First-principles data

WC gives cubic TiRuFeAl (F-43m) a magnetization M of 0.2 μ_B/atom.

r²SCAN predicts that a 2D sheet of VF3 has a magnetization M of 0.5 μ_B/atom.

HSE06 gives monoclinic MnTaSe3 (P21/m) a magnetization M of 0.0 μ_B/atom.

HSE06 predicts that tetragonal BaLuCuFeO5 (P4mm) (+1.5% uniaxial strain along [110]) (remark: not the ground state) has a magnetization M of 0.6 μ_B/atom.

PBEsol predicts that UPO (P4/nmm) has a magnetization M of 0.7 μ_B/atom.

r²SCAN gives rhombohedral La2FeHgO6 (R-3) a magnetization M of 0.4 μ_B/atom.

r²SCAN predicts that hexagonal Ni2Mo3O8 (P63mc) (+2% biaxial strain in the (0001) plane, other dimensions held) (remark: doubtful: this method may have relaxed the cell to another structure than the given one) has a magnetization M of 0.3 μ_B/atom.

PBEsol gives tetragonal Pr2Zr2O5S2 (I4/mmm) (+3% biaxial strain in the (001) plane, other dimensions held) a magnetization M of 0.4 μ_B/atom.

PBEsol+SOC predicts that tetragonal Sc2MnCdC (P4/mmm) (on the lattice of Sc2MnAuC) has a magnetization M of 0.0 μ_B/atom.

MGGAC gives Heusler Co2MnGa (-2.4% uniaxial strain along [110], other dimensions held) a magnetization M of 1.1 μ_B/atom. When unstrained Co2MnGa (Fm-3m) is measured, the saturation moment per atom is 1.02 μB.

rVV10 gives CoIr2In3 (P-3m1) (on the lattice of CoNi2In3) a magnetization M of 0.1 μ_B/atom.

vdW-DF2 predicts that cubic SrVO3 (Pm-3m) has a magnetization M of 0.2 μ_B/atom.

r²SCAN predicts that PuSi (Pnma) has a magnetization M of 2.9 μ_B/atom. In experiments on it, the saturation moment per atom is 0.165 μB (saturation magnetisation).

PBEsol predicts that trigonal Ba5V5O14 (P-3m1) (at 8 GPa) has a magnetization M of 0.2 μ_B/atom.

HISS gives orthorhombic BaEuAg2Cu2Ge4 (C222) (+2% uniaxial strain along [001]) a magnetization M of 0.7 μ_B/atom.

HSE06 gives tetragonal Ru4Ni5 (I4/mmm) (on the lattice of Ru4Ir5) a magnetization M of 1.5 μ_B/atom.

vdW-DF gives cubic NbVBr6 (Fm-3m) (at 3 GPa) a magnetization M of 0.2 μ_B/atom.

PBEsol gives cubic Fe3Ge (Pm-3m) (-2% uniaxial strain along [001]) a magnetization M of 1.6 μ_B/atom. As measured, unstrained Fe3Ge (cubic, Pm-3m) has a saturation moment per atom of 1.65 μB.

B3PW91 predicts that monoclinic HgMnBr6 (C2/m) has a magnetization M of 0.4 μ_B/atom.

LDA predicts that orthorhombic Mg2MnSe3 (Imm2) has a magnetization M of 0.8 μ_B/atom.

r²SCAN predicts that Ag2Cr2SnS6 (C2/c) has a magnetization M of 0.5 μ_B/atom.

HSE06 predicts that Co2PdSiO4 (Fmm2) has a magnetization M of 0.8 μ_B/atom.

PBEsol predicts that tetragonal MnRh2Al4 (P4/mmm) has a magnetization M of 0.0 μ_B/atom.

LDA predicts that trigonal Fe2Rh3Ge (P-3m1) (on the lattice of Fe2Co3Ge) has a magnetization M of 0.9 μ_B/atom.

PBEsol gives hexagonal TiRu6Ge6 (P6/mmm) a magnetization M of 0.1 μ_B/atom.

r2SCAN-L predicts that cubic MnCu2Ga (F-43m) has a magnetization M of 0.9 μ_B/atom.

PBEsol predicts that rhombohedral Ba2MnAl2O6 (R-3m) has a magnetization M of 0.5 μ_B/atom.

r²SCAN predicts that D019 Ni3In has a magnetization M of 0.2 μ_B/atom.

r²SCAN predicts that tetragonal BaCrS2 (P4/nmm) (spins parallel) has a magnetization M of 1.0 μ_B/atom.

LDA predicts that NbNiCo2 (P4/mmm) has a magnetization M of 0.1 μ_B/atom.

HSE06 gives orthorhombic NiSbO2 (C2221) (spins alternating (100) planes) a magnetization M of 0.0 μ_B/atom.

r²SCAN gives cubic Cs2IrF6 (Fm-3m) (+2% biaxial strain in the (111) plane) a magnetization M of 0.1 μ_B/atom.